HfZr3O8 (space group Pmm2), +1% uniaxial strain along [010] by GGA-PBEsol -> E_strain 0.729 meV per atom, uniaxial stress σ (positive in tension) 2.310 GPa
α-cesium lead tribromide, P = 0.5 GPa by HSE -> calculated band gap 2.24 eV
ideal beta-cristobalite germanium oxide by GGA-PBE (remark: doubtful) -> average distance from each atom to its closest neighbor 1.732 Å, a-axis length 7.999 Å, mean distance between the germanium site and the 4 closest atoms 1.732 Å
Pd2PtNi5 (space group P4/mmm) by LAK -> DOS within ~0.2 eV of E_F 1.037 states/eV per atom, spin polarisation in the vicinity of the Fermi level -75.88 %, largest atomic spin magnetic moment 0.968 Bohr magnetons
FeB-type NiY (space group Pnma), (100) plane strained biaxially by +2.25% by GGA-PBEsol -> a-axis length 6.841 Å, length of lattice vector b 4.158 Å, c lattice constant 5.520 Å, crystal density 6.244 g/cm3, average distance from each atom to its closest neighbor 2.678 Å, minimum first-shell distance around Ni 2.537 Å [experiment: NiY (Pnma): a = 7.156, b = 4.124, c = 5.515 Å (diffraction, on the paper's own axes)]
AlCd2NbS6 (space group R3) by GGA-PBEsol -> calculated direct band gap 0.971 eV
IrO6Pb2Sr (space group Fm-3m) by GGA-PBEsol -> DOS within ~0.2 eV of E_F 0.568 states/eV per atom
CoFeNiPt (space group Pmmm) by r²SCAN (remark: doubtful: it includes the strain energy of another functional's geometry) -> E_f -0.22 eV per atom
zinc aluminate spinel (space group Fd-3m), (001) plane strained biaxially by -1.2% by GGA-PBEsol -> E_strain 2.541 meV per atom, mean in-plane stress σ_∥ (positive = tensile) -3.442 GPa
CrTe2Zn (space group Pmmm) by GGA-PBEsol (remark: not the ground state) -> DOS within ~0.4 eV of E_F 0.554 states/eV per atom, largest atomic spin magnetic moment 3.405 Bohr magnetons
Sc6InN7 (space group R-3m), -1.5% biaxial strain in the (0001) plane by MACE-MPA-0 (machine-learned potential) -> atomic volume 11.5 Å^3/atom
WTe2 (tungsten telluride) (space group R3m) by SevenNet-l3i5 (machine-learned potential) (remark: doubtful: it includes the strain energy of another functional's geometry) -> E_f -0.11 eV per atom [experiment: WTe2 (Pmn21): formation enthalpy = -38 kJ/mol (single crystal, 298.15 K, fluorine combustion calorimetry)]